BiSbTe3, neutral missing Te atom (next to 1 Bi and 2 Sb) in a sheet, 20-atom cell
functional: PBEsol
computed largest Eg near the Fermi energy: 0.383 eV
computed occupied-unoccupied gap: 0.309 eV

scandium indium oxide ScIn3O6 (R3), Cd on the In site (site 2 of 3), 16.7% Cd
functional: mBJ
total spin magnetic moment of the cell: 1 Bohr magnetons
largest local magnetic moment (spin contribution): 0.232 Bohr magnetons

zinc telluride ZnTe, (110) surface plane, 10.6 Å film
functional: HSE06@PBE
computed Eg^dir: 2.749 eV
lab value: bulk ZnTe (F-43m): band gap 2.28 eV (298 K)

ordered Hf0.75Zr0.25N (R-3m), (11-20) surface plane, 8.0 Å film
functional: PBE
E_vac − EF: 3.60 eV

Sn2GeC3Si4 (Cm)
functional: MACE-MPA-0 (machine-learned potential)
remark: doubtful: it relaxed to a cell whose proportions differ from the given one's by over 8%
bulk modulus B0: 92 GPa

YSc2In2N5 (C2/m), (100) surface, 4.7 Å film
functional: PBEsol
E_surf: 2.24 J m-2

cubic SrSnO3 (Pm-3m)
functional: MACE-MPA-0 (machine-learned potential)
volume: 13.9 Å3/atom
lab value: SrSnO3 (Pnma): volume 13.13 Å³/atom (diffraction)

Zr2AlC MAX phase (P63/mmc), neutral Zr vacancy, 32-atom cell
functional: LDA
density of electronic states g(E) within roughly 0.4 eV on either side of the Fermi level: 0.532 states/eV per atom

molybdenum ruthenium nitride MoRuN2 (P63/mmc)
functional: optB88-vdW
density of electronic states g(E) within roughly 0.2 eV on either side of the Fermi level: 0.733 states/eV per atom

Ge3C (P3m1), (11-20) surface, 7.2 Å film
functional: revPBE+D3(BJ)
electron affinity: 4.30 eV

potassium bismuth sulfide KBiS2 (R-3m), (11-20) surface plane, 8.3 Å film
functional: r2SCAN
E_vac − E_VBM: 4.55 eV

magnesium titanium oxide MgTiO3 (R32)
functional: PBEsol
electron effective mass: 2.09 m_0